hybrid DFT (HSE06) predicts that trigonal N3Sc2Y (P-3m1, No. 164) has a calculated band gap of 0.89 eV.

PBE+D3(BJ) predicts that VS2 (P-3m1) (remark: doubtful) has a density of states within about 0.2 eV of the Fermi level of 0.686 states/eV per atom.

DFT (LDA) predicts that hexagonal LaY (P-6m2, No. 187) (ε_biax = +2.4% in the (0001) plane) has a volume of 32.4 Å³/atom.

revPBE gives rhombohedral BiFe2O6Ti (R3, No. 146) (at 12 GPa) a density of states within about 0.2 eV of the Fermi level of 0.708 states/eV per atom and a largest spin moment on one atom of 3.381 μB.

PET-OMat-S (machine-learned potential) predicts that trigonal Cd2HgTe3 (P3m1, No. 156) has an energy of formation of -0.36 eV/atom.

DFT-PBEsol gives orthorhombic Al4GaMn2Ni (Pmmm, No. 47) a density of states within about 0.2 eV of the Fermi level of 0.482 states/eV per atom, a spin polarisation near the Fermi level of -18.28 % and a largest spin moment on one atom of 2.504 μB.

DFT-PBE predicts that La2NiZrO6 (P4/mmm) has a net moment of 0.06 μB/atom.

PET-MAD-S 1.6 (machine-learned potential) gives MgZnO2 (Pmc21) (+1.6% uniaxial strain along [100]) a lowest optical phonon at the zone centre (negative if imaginary) of 101.9 cm⁻¹.

DFT-PBE predicts that GaAl6As6Sb (R3m) (-0.5% biaxial strain in the (0001) plane) has a calculated smallest direct gap of 0.146 eV.

DFT-PBE gives Ti (Fm-3m) a volume of 17.3 Å³/atom. In the lab, Ti (P63/mmc) shows a volume of 17.64 Å³/atom (diffraction).

PBE+U predicts that orthorhombic F7MnRbZr (Cmcm, No. 63) has a lattice constant a of 6.753 Å, a lattice constant b of 11.17 Å and a lattice constant c of 8.399 Å.

WC gives a sheet of WMo3SSe7 (+2% biaxial strain in its plane) (remark: doubtful) an electron affinity of 4.29 eV.

rVV10 gives tetragonal AsCa2Hg2Sb (P4mm, No. 99) a density of states within about 0.2 eV of the Fermi level of 0.148 states/eV per atom.

HSEsol predicts that rhombohedral Cu3ScSe3 (R-3, No. 148) (at 15 GPa) has a calculated band gap of 1.41 eV.

DFT (r2SCAN) gives trigonal ordered Sn0.5Ge0.5O2 (P321, No. 150) a volume of 20.5 Å³/atom.

PET-MAD-S 1.6 (machine-learned potential) gives rhombohedral BiLi2NbO6 (R-3, No. 148) (ε_biax = +0.5% in the (0001) plane) an energy relative to the unstrained cell of 0.320 meV/atom and a mean in-plane stress, positive in tension of 0.908 GPa.

DFT-PBEsol predicts that SiGe5N8 (Cc) (-0.8% biaxial strain in the (001) plane) (remark: doubtful) has a hole mass (harmonic mean over directions) of 1.555 m_e.

DFT-PBE predicts that BaMg2Bi2 (P-3m1) (-3% biaxial strain in the (0001) plane) has an energy relative to the unstrained cell of 14.77 meV/atom and a mean in-plane stress, positive in tension of -2.303 GPa.

DFT-PBEsol gives LiPbAs (P42/mmc) a density of states within about 0.2 eV of the Fermi level of 0.226 states/eV per atom, a shear modulus (Hill average) of 8.25 GPa, a Young's modulus (Hill average) of 23.01 GPa, an elastic constant C11 of 66.03 GPa, an elastic constant C12 of 24.63 GPa and an elastic constant C13 of 26.66 GPa.

DFT-PBE gives tetragonal ordered In0.5Ga0.5Se (I4/mcm, No. 140) a volume of 27.6 Å³/atom.

SCAN gives tetragonal AgAlHf2O6 (P4/mmm, No. 123) (remark: doubtful) a density of states within about 0.2 eV of the Fermi level of 0.106 states/eV per atom.

DFT-PBE gives cubic Cu3F3N (Pm-3m, No. 221) a density of states within about 0.2 eV of the Fermi level of 0.669 states/eV per atom.

revTPSS gives γ′-Fe3NPd a net moment of 1.66 μB/atom.

hybrid DFT (HSE06) gives cubic AlCs2F6Na (Fm-3m, No. 225) (cell parameters taken from Cs2NaFeF6) a calculated band gap of 9.50 eV.

hybrid DFT (HSE06) gives tetragonal BaClSbSr (P4/mmm, No. 123) (cell parameters taken from BaSrAsCl) a calculated band gap of 0.00 eV.

DFT-PBEsol predicts that tetragonal CuPbTe2 (P4/mmm, No. 123) (remark: doubtful) has a mean Fermi velocity of 5.497 10⁵ m/s.

DFT-PBEsol gives SrCo2As2 (I4/mmm) a net moment of 0.18 μB/atom.

DFT-PBEsol predicts that tetragonal Cu2Si4VY (P4mm, No. 99) has a volume of 14.8 Å³/atom.

DFT-PBE gives monoclinic CGeO8Si2 (C2, No. 5) a calculated smallest direct gap of 4.341 eV.

DFT-PBEsol predicts that trigonal As2Be2Ca (P-3m1, No. 164) (+1% strain applied along the [0001] axis) has a volume of 17.5 Å³/atom.

rSCAN predicts that MgZn2O3 (Imm2) has a calculated smallest direct gap of 1.914 eV. Measurements on MgZn2O3 (alloy, P63mc) find a band gap of 3.99 eV (film, optical transmission).

PET-OMat-S (machine-learned potential) predicts that C15 Al2Ca has a longitudinal speed of sound in a polycrystal of 6.948 km/s, a transverse speed of sound in a polycrystal of 4.418 km/s and an elastic Debye temperature of 520.3 K.